Calculated properties

Within PET-MAD-S 1.6+D3(BJ) (machine-learned potential), In2Al3N5 [R3m] (+1% biaxial strain in the (0001) plane) is found to have a strain energy per atom of 3.153 meV/atom and a mean in-plane stress σ∥ (positive = tensile) of 3.902 GPa.
As measured, unstrained CdCl2 (R-3m) has a band gap of 6.4 eV (single crystal, near-normal-incidence reflectance). CdCl2 [R-3m] (under biaxial strain of +2% in the (0001) plane) was studied in LDA (VWN), where its calculated bandgap energy equals 2.93 eV.
SrSnHf2O6 [P4/mmm] was studied in GGA-PBEsol, where its arithmetic mean of the Voigt and Reuss shear moduli equals 94.28 GPa, its Young's modulus (Voigt–Reuss–Hill average) equals 240.6 GPa, its elastic stiffness coefficient c11 equals 363.1 GPa, its elastic stiffness coefficient c12 equals 87.16 GPa and its elastic stiffness coefficient c13 equals 85.26 GPa.
HfTiO4 [P2_1/m] (under 3 GPa pressure) was studied in GLLB-SC, where its calculated Eg^dir equals 4.974 eV.
Sn2TeSe [P4/mmm] was studied in rev-vdW-DF2, where its density equals 6.153 g/cm^3, its avg. NN distance rNN equals 3.105 Å, its lattice parameter a equals 4.392 Å, its length of lattice vector c equals 6.213 Å and its ⟨d⟩ from the Sn site to its 6 NNs equals 3.106 Å.
Ba2ZrTiO6 [Fm-3m] was studied in WC, where its CBM effective mass equals 0.58 m0.
As measured, IrGa (Pm-3m) has a volume of 13.55 Å³/atom (diffraction). CsCl-type IrGa [Pm-3m] was studied in WC, where its V/N equals 13.9 Å³/atom.
Within DFT-LDA, Ta3VO10 [Pm] (under 3 GPa pressure) is found to have a lattice parameter a of 6.472 Å, a cell length b of 3.692 Å, a length of lattice vector c of 7.507 Å, a density of 7.104 g/cm^3, an avg. NN distance rNN of 1.859 Å and a minimum first-shell distance around V of 1.668 Å.